Calculated properties

According to DFT (LDA), a thin (001)-oriented layer of Ba2Sr2Zn (about 13 Å thick (on the ordered crystal's own axes)) has a workfunction of 2.76 eV.

At the DFT (r2SCAN) level, rhombohedral V2Ru3Ge2(11-20) in R3m, #160 (6.2 Å film) shows an average nearest-neighbor distance of 2.465 Å, an extent of the slab's atomic coordinates along the surface normal of 4.544 Å and a shortest interatomic distance of 2.410 Å.

According to r2SCAN+rVV10, tetragonal SnPtO4(110) in I41md, #109 (9.3 Å film) has a computed lowest direct band-gap energy E_dir of 0.685 eV.

At the DFT (PBEsol) level, substitutional lithium on the gallium site (site 1 of 2) in tetragonal BaSrGa2Al2 in P4mm, #99 (1 in 8) shows a density of states within about 0.4 eV of the Fermi energy of 0.441 states/eV per atom.

According to DFT (PBEsol), Fr2PdBr6 in Fm-3m has a computed E_gap of 0.73 eV.

According to DFT (r2SCAN), a neutral lithium antisite on the iodine site in rhombohedral Li2NiO6I in R3, #146 (40-atom cell) (remark: doubtful) has a density of states within about 0.4 eV of the Fermi energy of 0.158 states/eV per atom, a spin polarisation in the vicinity of the Fermi level of 2.07 %, a total magnetization of the cell of 9.913 Bohr magnetons and a highest spin magnetic moment among all atomic sites of 1.131 Bohr magnetons.

At the DFT (r2SCAN) level, rhombohedral LuTlPo2(11-20) in R-3m, #166 (8.8 Å film) shows a specific surface energy of 0.41 J/m2.

At the HISS level, orthorhombic barium vanadium trisulfide(110) (23.0 Å film) (remark: doubtful: it includes the strain energy of another functional's geometry) shows a specific surface energy of 0.30 J/m2.

At the DFT (r2SCAN) level, CuHgSI in Pna21 shows a unit-cell edge length a of 7.133 Å, a unit-cell edge length b of 8.476 Å, a c-axis lattice parameter of 7.019 Å, a density of 6.622 g/cm³, an average nearest-neighbor distance of 2.393 Å and a shortest interatomic distance of 2.259 Å. Experimentally, it has a = 7.175, b = 8.336, c = 6.986 Å (diffraction, on the paper's own axes). Experimentally, CuHgSI (orthorhombic, low-temperature) has a density of 6.71 g/cm³.

At the DFT (PBEsol) level, a two-dimensional crystal of monoclinic Hf2Se3Te in Pm, #6 (1 layer) (remark: doubtful) shows a workfunction of 4.91 eV.

According to v2-sregTM, tetragonal WMo8 in I4/mmm, #139 has a density of states within about 0.4 eV of the Fermi energy of 0.620 states/eV per atom.

According to hybrid DFT (HSE06), substitutional germanium on the gallium site (site 3 of 4) in orthorhombic Ga2AsSb in Pmn21, #31 (1 in 16) has a computed largest gap near E_F of 0.226 eV and a computed E_gap (HOMO-LUMO) of 0.000 eV. When undoped GaAs0.5Sb0.5 (alloy, F-43m) is measured, the band gap is 0.81 eV.

At the DFT (r2SCAN) level, ScVO4 in P2/c shows a cell volume per atom of 10.2 A^3/atom. In experiments on ScVO4 (I41/amd), the volume is 11.79 Å³/atom (296 K, diffraction).

At the DFT (PBEsol) level, the neutral aluminum vacancy (site 2 of 6) in triclinic Al3PAsSb in P1, #1 (48-atom cell) shows a computed largest gap near E_F of 0.537 eV and a computed E_gap (HOMO-LUMO) of 0.000 eV.

According to PBEsol+DMFT, tetragonal CrCo3 in P4/mmm, #123 has a largest screened d-shell local moment in the paramagnetic phase of 0.717 Bohr magnetons and a largest instantaneous d-shell moment m_inst of 2.091 Bohr magnetons.

At the AM05 level, a (10-10) slab of trigonal rubidium iron molybdate (RbFeMo2O8) in P-3, #147 (14.8 Å film) (remark: not the ground state) shows a magnetic moment per atom of 0.42 μB per atom.

According to DFT (r2SCAN), the (110) surface of Sr3CaZn2 in P4/mmm (10.9 Å film) has a workfunction of 2.72 eV.

According to r2SCAN+D4, a (100) slab of tetragonal thorium chloride (ThCl4) in I41/a, #88 (12.9 Å film) has a CBM depth below vacuum of 4.35 eV.

At the DFT (PBEsol) level, substitutional antimony on the magnesium site in B4 magnesium selenide (1 in 24) shows a total magnetization of the cell of 1 Bohr magnetons and a highest spin magnetic moment among all atomic sites of 0.355 Bohr magnetons.

At the r2SCAN+D3(BJ) level, a neutral Al-on-As antisite (site 1 of 7) in InGa4Al2As7 in R3m (42-atom cell, from the pure elements) (remark: doubtful: it includes the strain energy of another functional's geometry) shows an energy of formation of 2.68 eV.

At the SevenNet-0 (machine-learned potential) level, tetragonal Ni3RhAg2Cu6 in I4mm, #107 shows a cell volume per atom of 12.8 A^3/atom.

According to r2SCAN-L, substitutional chlorine on the fluorine site (next to 1 Ga) in orthorhombic MgAg2GaF7 in Imma, #74 (1 in 28) has a computed largest gap near E_F of 1.935 eV and a computed E_gap (HOMO-LUMO) of 1.935 eV.

At the DFT (r2SCAN) level, Sb substituting for Bi in LiBaBi in P63/mmc (1 in 8) shows a ΔE_sub of -0.34 eV.

According to PBEsol+D3, substitutional arsenic on the germanium site (6-fold site) in titanite-type CaGe2O5 in C2/c, #15 (1 in 8) (remark: doubtful: it includes the strain energy of another functional's geometry) has a ΔE_sub of 2.71 eV.